Computed values

r2SCAN gives Pt9Mn2Mg (P4/mmm, tetragonal) an electronic density of states near the Fermi level (within about 0.4 eV) of 0.688 states/eV per atom, a DOS spin polarization near EF of 5.91 % and a largest local magnetic moment (spin contribution) of 4.053 Bohr magnetons.
SevenNet-0 (machine-learned potential) predicts that CoAgCu5 (R3m) has an elastic tensor component C44 of 32.89 GPa, a Poisson's ratio (Hill) of 0.362, a longitudinal wave speed cL in a polycrystal of 4.420 km/s, a shear sound speed (polycrystalline) of 2.056 km/s and a Debye characteristic temperature from elastic data of 295.4 K.
LDA predicts that Pt5CrP (P4/mmm, tetragonal) (spins parallel) has an average volume per atom of 14.5 Å³/atom.
r2SCAN predicts that Pb3Cl4Br2 (P-3m1, trigonal) has a Hill shear modulus of 10.32 GPa, a Young's modulus (Voigt–Reuss–Hill average) of 28.28 GPa, an elastic tensor component C11 of 52.63 GPa, an elastic tensor component C12 of 28.72 GPa and an elastic tensor component C13 of 33.15 GPa.
HSE06 predicts that Mg2Pb3Se3S2 (Imm2) (+1.5% uniaxial strain along [100]) has a length of lattice vector a of 4.112 Å, a b lattice parameter of 5.911 Å, a lattice constant c of 20.64 Å, a density of 6.430 g/cm³, a mean nearest-neighbour distance of 2.787 Å and a shortest Pb–neighbor distance in the first coordination shell of 2.849 Å.
vdW-DF3-opt2 predicts that ordered Sn0.5Si2.5N4 (I-4, tetragonal) has a direction-averaged hole mass mh (harmonic mean) of 1.343 m0.
HSE06 gives MoSnS4 (Cm, monoclinic) an electronic density of states near the Fermi level (within about 0.2 eV) of 0.191 states/eV per atom.
PBEsol0 gives BiN2F5 (Immm, orthorhombic) (+3% biaxial strain in the (100) plane) a calculated VBM–CBM gap of 5.18 eV.
r2SCAN predicts that Al5VTi6 (P2/m, monoclinic) has a formation energy per atom of -0.36 eV per atom.
PBEsol gives Al3Ti9C2N (P-3m1, trigonal) (-3.6% biaxial strain in the (10-10) plane) an electronic density of states near the Fermi level (within about 0.4 eV) of 0.693 states/eV per atom, a strain energy of 37.01 meV/atom and a mean biaxial stress (tension positive) of -12.17 GPa.
r2SCAN predicts that Ti2Co3Mg2 (R3m) (on the lattice of Ti2Co3Al2) has a net magnetic moment μ of 0.50 μB/atom.
GFN1-xTB (tight binding) gives B7N4P3 (I-4m2, tetragonal) an average volume per atom of 8.3 Å³/atom.
PBEsol+D3(BJ) predicts that Ga2AsSb (Amm2) (remark: doubtful: it includes the strain energy of another functional's geometry) has a formation energy per atom of -0.15 eV per atom.
r2SCAN predicts that ordered Sr0.5Ca0.5Cu2O3 (P2_1/m, monoclinic) has a formation energy per atom of -1.51 eV per atom.
LDA gives V2Sc (P6/mmm, hexagonal) an electronic density of states near the Fermi level (within about 0.2 eV) of 1.135 states/eV per atom and a mean magnitude of the group velocity on the Fermi surface of 2.590 10⁵ m/s.
PBEsol gives MgRh2CoC (P4/mmm) a formation energy per atom of -0.22 eV per atom.
r2SCAN gives ordered ZnS0.5Se0.25Te0.25 (P4/mmm, tetragonal) an electronic density of states near the Fermi level (within about 0.2 eV) of 0.170 states/eV per atom.
optPBE-vdW gives GeCO4 (I-4, tetragonal) (remark: doubtful: it includes the strain energy of another functional's geometry) a formation energy per atom of -1.37 eV per atom.
PBEsol gives Ir2Pt3Ni2 (R3m) a formation energy per atom of 0.02 eV per atom.
r2SCAN predicts that ordered ZnIn0.5Al1.5O4 (Cm, monoclinic) (remark: doubtful) has a direction-averaged hole mass mh (harmonic mean) of 2.047 m0.
SevenNet-0 (machine-learned potential) gives Au5Ni4 (I4/mmm, tetragonal) (remark: doubtful: it relaxed to a cell whose proportions differ from the given one's by over 8%) a Hill shear modulus of 22.78 GPa, a Young's modulus (Voigt–Reuss–Hill average) of 65.11 GPa, an elastic tensor component C11 of 183.9 GPa, an elastic tensor component C12 of 149.6 GPa, an elastic tensor component C13 of 142.9 GPa and an elastic tensor component C33 of 156.1 GPa.
optB88-vdW predicts that Cu9FeTi2 (P4/mmm, tetragonal) has an electronic density of states near the Fermi level (within about 0.4 eV) of 1.266 states/eV per atom, a DOS spin polarization near EF of -16.88 % and a largest local magnetic moment (spin contribution) of 2.681 Bohr magnetons.
HSE06 gives Zn3STe2 (I2_12_12_1, orthorhombic) a formation energy per atom of -0.49 eV per atom.
r2SCAN predicts that SnCu2BaGe (I4mm, tetragonal) (-1.2% biaxial strain in the (001) plane) has a length of lattice vector a of 4.446 Å, a lattice constant c of 10.98 Å, a density of 6.973 g/cm³, a mean nearest-neighbour distance of 2.699 Å, a shortest Ba–neighbor distance in the first coordination shell of 3.407 Å and a maximum first-shell bond length around barium of 4.027 Å.
r2SCAN gives V2NbTaPbO11 (R3m, rhombohedral) (-1% biaxial strain in the (0001) plane) a length of lattice vector a of 5.511 Å, a lattice constant c of 27.49 Å, a density of 5.230 g/cm³, a mean nearest-neighbour distance of 1.806 Å, a shortest Ta–neighbor distance in the first coordination shell of 1.923 Å and a maximum first-shell bond length around tantalum of 2.010 Å.
PET-MAD-S 1.6+D3(BJ) (machine-learned potential) predicts that alpha-N (Pa-3) (started as Pa-3) has an average volume per atom of 21.6 Å³/atom.
PBEsol gives hexagonal Gd2O3 (P-3m1, trigonal) (+1.5% biaxial strain in the (10-10) plane) a net magnetic moment μ of 2.80 μB/atom.
HSE06 predicts that Cu7Rh (Fm-3m, cubic) has a Poisson's ratio (Hill) of 0.351, a longitudinal wave speed cL in a polycrystal of 4.730 km/s, a shear sound speed (polycrystalline) of 2.264 km/s and a Debye characteristic temperature from elastic data of 328.9 K.
PBEsol gives HgCaPH (P6_3mc, hexagonal) an electron effective mass of 0.31 m0.
PBEsol gives ordered In0.5Ga0.5P (P3m1, trigonal) a min. optical phonon freq. at Γ (imag. as negative) of 60.26 cm⁻¹.
CHGNet 0.3.0 (machine-learned potential) predicts that paramelaconite (Cu4O3) has an average volume per atom of 12.3 Å³/atom. As measured, it has a volume of 12.09 Å³/atom (diffraction).
LDA gives KCu4S3 (P4/mmm) (+2% biaxial strain in the (001) plane, other dimensions held) an electronic density of states near the Fermi level (within about 0.2 eV) of 0.521 states/eV per atom.